DFT results

[r2SCAN+rVV10] trigonal GeSi11C12 (space group P3m1, #156): formation energy = -0.27 eV atom⁻¹
[r2SCAN+rVV10] orthorhombic TlAlCl6 (space group P2_12_12, #18): formation energy = -1.33 eV atom⁻¹
[r²SCAN] orthorhombic Pb5Zr2Ti3O15 (PZT 40/60) (space group Pmm2, #25), substitutional Tl on the Pb site: width of the acceptor-related luminescence band at room temperature = 0.60 eV
[HSE] Mg3CdBeTe5 (space group P21): calculated Eg = 3.06 eV
[r²SCAN] orthorhombic YMg2Au (space group Cmcm, #63): formation energy = -0.55 eV atom⁻¹
[r²SCAN] cubic Ba3B2N4 (barium nitridoborate) (space group Pm-3m, #221), (2 1 1)-oriented surface: specific surface energy = 1.85 J/m^2
[r²SCAN] CuReN2 (space group P-6m2): formation energy = -0.17 eV atom⁻¹
[r²SCAN] Hf4ZnC3Bi (space group P21/m): net magnetization = 0.00 μ_B/atom
[r²SCAN] ZrTaN (space group P4/nmm): theoretical density = 10.95 g/cm³, energy relative to competing phases = 33 meV per atom, E_coh = 7.42 eV atom⁻¹, electronic density of states at the Fermi level N(EF) = 0.47 per eV per atom
[an optimally tuned hybrid with spin-orbit coupling] orthorhombic GaAl2N3 (space group Cmc2_1, #36): calculated Eg = 5.44 eV [expt.: GaAl2N3 (alloy, P63mc): band gap = 4.87 eV (film, optical transmittance and reflectance)]
[r²SCAN] Ta7Tl2C6 (space group P-3m1): formation energy = -0.51 eV atom⁻¹
[r²SCAN] KLiNb2O4 (space group P63/mmc): theoretical density = 5.56 g/cm³, E_coh = 5.79 eV atom⁻¹